Computed values

PBEsol+SOC run on Fe5Pb [P4/mmm], spins alternating (110) planes finished: theoretical band gap = 0.0 eV
r²SCAN run on tetragonal Ag4Mg2Sr [I4/mmm], +3% uniaxial strain parallel to [110] finished: mean transverse strain = -0.854 %
HSE run on rhombohedral TaInCd2O6 [R3] finished: volume = 13 Å³ per atom
LAK run on triclinic Bi4Rh3CoP4 [P1] finished: theoretical band gap = 0.0 eV
HSE run on Mo2Se3Te [R3m] finished: theoretical band gap = 1.0 eV [observed: Mo2Se3Te (alloy, P63/mmc): optical gap = 1.42 eV (1 layer, photoluminescence peak)]
HSE06+BSE run on monoclinic C10H24N2O4 [C2/m] finished: binding energy of the lowest direct exciton = 3.546 eV
AM05 run on Zr2N2Te [Immm], +3% biaxial strain in the (001) plane, other dimensions held (remark: doubtful: the gap is so narrow that the bands may be crossed or inverted) finished: theoretical smallest direct gap = 0.257 eV
HSE run on monoclinic AlCu2AuMg4 [C2/m] (remark: doubtful) finished: energy of formation = -0.2 eV per atom
DFT-LDA run on tetragonal HfAg2Br5I [I4mm] (remark: doubtful) finished: hole mass (harmonic mean over directions) = 1.130 m_e
BEEF-vdW run on monoclinic Bi2CuLiSe4 [P2/m] (remark: doubtful: it includes the strain energy of another functional's geometry) finished: energy of formation = -0.4 eV per atom
PET-OMAD-S (machine-learned potential) run on Pb4SnS4Te [I4mm], -0.5% uniaxial strain along [100] finished: volume = 28 Å³ per atom
DFT-LDA run on HfSnSe4 [C2/m] (remark: doubtful) finished: density of states within about 0.2 eV of the Fermi level = 0.311 states/eV per atom
r²SCAN run on triclinic ordered AgCd0.5Zn1.5GaS4 [P1], -3% uniaxial strain parallel to [010] finished: lattice constant a = 6.453 Å, lattice constant b = 6.481 Å, lattice constant c = 8.028 Å, density = 4.552 g/cm³, mean distance to the nearest neighbour = 2.328 Å, shortest distance from Cd to its first shell of neighbours = 2.512 Å
PET-OMat-S (machine-learned potential) run on tetragonal Pd9Fe2Hf [P4/mmm], biaxial ε_∥ = +1%, (110) plane finished: energy relative to the unstrained cell = 2.791 meV/atom, mean in-plane stress, positive in tension = 2.884 GPa
HSE run on rhombohedral Bi2CaGeO6 [R3], with the lattice vectors of CaBi2NbO6 finished: theoretical band gap = 3.8 eV
vdW-DF2 run on monoclinic InBNP [C2/m] finished: mean electron mass = 0.50 electron masses